Computed values

r2SCANh gives La4OsMo5O24 (space group P1) a V/N of 15.0 Å^3/atom.

r²SCAN predicts that Ga2 O5 Si1 (space group C2/c, no. 15) has a V/N of 9.1 Å^3/atom.

r²SCAN predicts that LiAgZnSiO4 (space group I-4) has a V/N of 11.4 Å^3/atom.

r²SCAN predicts that Co3 Cu2 Si1 (space group P21/m, no. 11) has a V/N of 11.0 Å^3/atom.

r²SCAN gives O6 Ra4 Ti1 (space group Amm2, no. 38) a V/N of 19.1 Å^3/atom.

r2SCAN+rVV10 predicts that MgZn3 (space group P63/mmc) has a V/N of 15.4 Å^3/atom.

HSE06 predicts that B2 O5 Th1 (space group I-42d, no. 122) has a V/N of 9.6 Å^3/atom. When B2 O5 Th1 (C2/c) is measured, the volume is 12.59 Å³/atom (diffraction).

r²SCAN gives Cu3PO4 (cuprous phosphate) (space group I-42m, no. 121) a V/N of 11.2 Å^3/atom.

r²SCAN gives Mg7 Se7 Te7 Tl1 Zn6 (space group R3, no. 146) a V/N of 28.5 Å^3/atom.

r²SCAN gives Ir1 O3 Sr1 (space group Pnma, no. 62) (spin-restricted) a V/N of 13.6 Å^3/atom.

r²SCAN gives Ni1 Pt2 Sn6 (space group P-3m1, no. 164) a V/N of 21.8 Å^3/atom.

r2SCAN+rVV10 predicts that Ca5 Te3 (space group P4/nmm, no. 129) has a V/N of 35.4 Å^3/atom.